{"compound": "monoclinic magnesium mercury chloride MgHg2Cl6", "space_group": "#12", "method": "rVV10", "cell volume per atom [Å3/atom]": 25.1}
{"compound": "half-Heusler TaFeSb", "space_group": "F-43m", "system": "+1.6% biaxial strain in the (111) plane", "method": "DFT (LDA)", "cell volume per atom [Å3/atom]": 16.8}
{"compound": "cubic platinum germanide PtGe", "space_group": "#198", "method": "DFT-HSE06", "cell volume per atom [Å3/atom]": 16.2, "experiment": "PtGe (Pnma): volume 16.14 Å³/atom (diffraction)"}
{"compound": "AgSn2Te3", "space_group": "Immm", "system": "+1% uniaxial strain along [010]", "method": "DFT-PBEsol", "cell volume per atom [Å3/atom]": 28.2}